Calculated properties

RS-DDH gives beta-indium(II) selenide (uniaxial [11-20] strain of -0.5%) a calculated lowest direct band-gap energy E_dir of 1.307 eV. Measurements on InSe (P63/mmc) find a band gap of 1.34 eV (as the energy of the lowest free exciton, at 17 K, by optical absorption, on a single crystal).